## AuBe5-type HfNi5
SCAN results
remark: doubtful
magnetic moment per atom: 0.27 Bohr magnetons per atom

## ordered Cs0.5Rb0.5 (space group P4/mmm, No. 123), -3.6% (001) biaxial strain, out-of-plane dimension fixed
optB86b-vdW results
computed band-gap energy: 0.00 eV

## ordered Sn0.75Ge0.25O2 (space group Pmm2, No. 25)
PBEsol results
computed band-gap energy: 0.80 eV

## TiNb2MoN4 (space group P2/m)
PW91 results
density of electronic states g(E) within roughly 0.2 eV on either side of the Fermi level: 0.278 states/eV per atom

## Cd2SSe (space group P-4m2), +1% uniaxial strain along [100]
PBEsol+D3 results
computed minimum direct band gap: 0.896 eV

## Ge7Sn (space group P3m1), +3% biaxial strain in the (0001) plane
PBE results
remark: without LO-TO splitting
highest Γ-point phonon frequency: 265 cm-1
measured: Ge0.875Sn0.125 (alloy, diamond cubic, biaxially strained, Fd-3m): highest zone-centre phonon = 295 cm⁻¹ (film, 125 K, Raman spectroscopy)

## CrFeCo4Ge2 (space group R-3m, No. 166)
PET-OMat-S (machine-learned potential) results
compression modulus: 182 GPa

## CuPt-ordered In0.5Ga0.5As
PBE results
remark: doubtful
Debye temperature from elastic constants: 265.6 K

## NaLiTa2Se6 (space group Cmmm)
r²SCAN results
computed band-gap energy: 0.00 eV

## monoclinic HfO2 (space group P21/c, No. 14), -1.2% equibiaxial strain in (001)
r²SCAN results
distance from hafnium to the furthest atom in its first coordination sphere: 2.253 angstrom
out-of-plane strain ε_⊥ for the (001) orientation: 1.201 %

## ordered MoSe0.5Te1.5 (space group Imm2, No. 44)
rev-vdW-DF2 results
remark: doubtful
direction-averaged hole mass m_h (harmonic mean): 1.306 m0

## cubic perovskite CsCdF3 (space group Pm-3m, No. 221)
PBE results
remark: doubtful
direction-averaged hole mass m_h (harmonic mean): 1.038 m0

## BiInTe3, 2D sheet
PBEsol results
average nearest-neighbor distance: 2.854 angstrom
vertical height h between the lowest and highest atoms: 4.390 angstrom
unit cell dimension a: 4.260 angstrom
unit-cell edge length b: 23.87 angstrom
avg. 1NN shell distance (In site): 2.884 angstrom

## Pb4SSeTe2 (space group R3m, No. 160), +2% equibiaxial strain in (0001)
HSE06 results
remark: doubtful: the step to a band edge, which was taken from another method's bands, may not hold here
computed band-gap energy: 0.68 eV

## YSc4In3N8 (space group Pm, No. 6), +2% (001) biaxial strain, out-of-plane dimension fixed
HSE06 results
computed minimum direct band gap: 2.257 eV

## chalcopyrite MgSiN2 (space group I-42d)
revPBE+D3 results
computed band-gap energy: 3.57 eV
measured: MgSiN2 (Pna21): band gap = 5.6 eV (X-ray emission and absorption)

## Ba2PbSnO6 (space group P4/mmm, No. 123)
r²SCAN results
remark: doubtful
density of electronic states g(E) within roughly 0.2 eV on either side of the Fermi level: 0.026 states/eV per atom

## HfSiC2 (space group R3m)
SCAN results
cell volume per atom: 13.0 Å³ per atom

## Mo3Fe3GaGe (space group Pm, No. 6), with the lattice vectors of Mo3Fe3SnGe
PBE results
density of electronic states g(E) within roughly 0.2 eV on either side of the Fermi level: 0.665 states/eV per atom
spin polarisation near the Fermi level: -2.04 %
maximum atom-resolved spin moment: 2.326 μB

## Lu3Fe6Ni2Al (space group P63/mmc)
PBE results
E_f: -0.23 eV per atom

## W2MoS4Se2 (space group P3m1), +1% uniaxial strain along [0001]
PBE+D3(BJ) results
direction-averaged hole mass m_h (harmonic mean): 0.774 m0
E_strained − E_unstrained: 0.226 meV atom⁻¹
longitudinal stress in uniaxial tension (+) or compression (−): 0.540 GPa

## LaAlO3 (space group Imma, No. 74)
PBE results
average electron effective mass: 0.65 m0

## B4N3As (space group P-6m2, No. 187)
SevenNet-l3i5+D3(BJ) (machine-learned potential) results
remark: doubtful: it relaxed to a cell whose proportions differ from the given one's by over 8%
cell volume per atom: 9.7 Å³ per atom

## B3 AlP, +1.6% equibiaxial strain in (110)
PBE results
remark: without LO-TO splitting
highest Γ-point phonon frequency: 418 cm-1
measured: unstrained AlP (F-43m): zone-centre TO phonon = 54.6 meV (300 K)